Calculated properties

When tetragonal ditungsten boride [#140] (uniaxial strain ε = +1.5% along [100]) is calculated with DFT-PBEsol (remark: without LO-TO splitting), the top optical phonon is 582 cm⁻¹.

We ran DFT (r2SCAN) on trigonal HfNb3Mo2N6 [#156] and found that its resistivity at 300 K is 101 μΩ cm.

When monoclinic HgZn3S2Se2 [#6] (uniaxial strain ε = +1% along [100]) is calculated with DFT-PBEsol, the calculated smallest direct gap is 0.729 eV.

When orthorhombic YAgTe2 [#19] is calculated with vdW-DF2, the mean electron mass is 0.96 electron masses.

When tetragonal YZr2Rh [#99] is calculated with SCAN, the density of states within about 0.2 eV of the Fermi level is 1.159 states/eV per atom and the mean Fermi velocity is 2.642 10⁵ m/s.

When LiNbO3-type zinc metatitanate [#161] (-3% isotropic strain within the (0001) plane) is calculated with DFT (LDA), the calculated band gap is 2.7 eV. In experiments on unstrained ZnTiO3 (R-3), the band gap is 3.06 eV.

When orthorhombic Ta3HfC4 [#47] is calculated with DFT-PBEsol, the lowest optical phonon at the zone centre (negative if imaginary) is 93.76 cm⁻¹, the electron-phonon coupling constant λ is 0.674 and the electrons' mean free path at 300 K is 5.183 nm.

We ran DFT (LDA) on SrCaO2 [I41/amd] (+1.5% uniaxial strain along [110]) and found that its calculated band gap is 3.3 eV.

We ran DFT-PBEsol on TaW3 [Immm] (-1% biaxial strain in the (001) plane) and found that its volume is 16 Å³ per atom.

We ran DFT (r2SCAN) on orthorhombic YZnNiGe2 [#22] and found that its lattice constant a is 5.674 Å, its lattice constant b is 5.677 Å, its lattice constant c is 10.40 Å, its density is 7.101 g/cm³, its mean distance to the nearest neighbour is 2.561 Å and its mean distance from Ni to its 4 nearest neighbours is 2.427 Å.

When monoclinic Ag2HgSiS3Te [#8] is calculated with hybrid DFT (HSE06), the volume is 25 Å³ per atom.

When SrHSI [P63mc] is calculated with hybrid DFT (HSE06), the calculated smallest direct gap is 4.985 eV.

We ran DFT (r2SCAN) on rhombohedral Na3Sc2AlSb3H3 [#146] and found that its energy of formation is -0.5 eV per atom.

When Y4HfRu [P4/mmm] is calculated with DFT-PBEsol, the lowest optical phonon at the zone centre (negative if imaginary) is 33.85 cm⁻¹.

When rhombohedral AgTlSe2 [#166] (-1.2% isotropic strain within the (11-20) plane) is calculated with mBEEF, the volume is 23 Å³ per atom. Measurements on unstrained AgTlSe2 (P-31m) find a volume of 28.01 Å³/atom (diffraction).

When rhombohedral NaCoF6 [#148] is calculated with DFT (r2SCAN) (remark: without LO-TO splitting), the top optical phonon is 881 cm⁻¹.

When monoclinic CaZrTi2O7 [#5] is calculated with DFT-PBEsol, the calculated smallest direct gap is 3.836 eV.

We ran DFT (LDA) on Cs2LiIrCl6 [Fm-3m] and found that its calculated smallest direct gap is 1.251 eV.

When cubic MnCu4In [#216] (uniaxial strain ε = +1% along [110]) is calculated with DFT (r2SCAN), the lowest optical phonon at the zone centre (negative if imaginary) is 86.22 cm⁻¹.

We ran DFT (r2SCAN) on NaGaGeSe3S [P1] and found that its mean distance from Se to its 2 nearest neighbours is 2.390 Å.

When orthorhombic K2Li4AsSb [#25] is calculated with HISS, the transverse speed of sound in a polycrystal is 2.264 km/s and the elastic Debye temperature is 253.9 K.

When monoclinic cadmium selenide [#12] is calculated with DFT-PBEsol, the highest zone-centre vibration of the computed cell is 159.1 cm⁻¹.

When trigonal zinc titanium nitride [#156] (at the lattice parameters of ZnHfN2) is calculated with DFT (r2SCAN), the mean distance to the nearest neighbour is 2.064 Å and the mean distance from the Ti site to its 6 nearest neighbours is 2.178 Å.

We ran MACE-MPA-0 (machine-learned potential) on orthorhombic Li2MgBr4 [#65] (remark: without LO-TO splitting) and found that its top optical phonon is 328 cm⁻¹.

We ran PET-OMAD-S (machine-learned potential) on Sn3CSi6 [Cm] and found that its transverse speed of sound in a polycrystal is 3.114 km/s and its elastic Debye temperature is 371.7 K.

When trigonal AlB2N3 [#156] (under an applied pressure of 4.5 GPa) is calculated with DFT (r2SCAN), the volume is 7 Å³ per atom.

We ran OFR2 on cubic CaYAgGa [#216] and found that its density of states within about 0.2 eV of the Fermi level is 0.525 states/eV per atom and its mean Fermi velocity is 5.371 10⁵ m/s.

We ran DFT-PBEsol on trigonal ZnCd2Se3 [#156] (uniaxial strain ε = -3% along [0001]) and found that its energy relative to the unstrained cell is 5.183 meV/atom and its uniaxial stress, positive in tension is -2.062 GPa.

When tetragonal CuZn2AlS4 [#82] is calculated with AM05, the calculated band gap is 1.7 eV.

When Ba2AuCu [Fm-3m] is calculated with vdW-DF-cx, the lowest optical phonon at the zone centre (negative if imaginary) is 60.37 cm⁻¹.

We ran PBEsol+D3(BJ)+U on Be2Mg2Se3Te [R3m] (remark: without LO-TO splitting) and found that its top optical phonon is 559 cm⁻¹.

We ran DFT (r2SCAN) on cubic V3W5 [#229] and found that its density is 14.96 g/cm³, its mean distance to the nearest neighbour is 2.684 Å, its lattice constant a is 6.198 Å and its mean distance from the V site to its 8 nearest neighbours is 2.684 Å.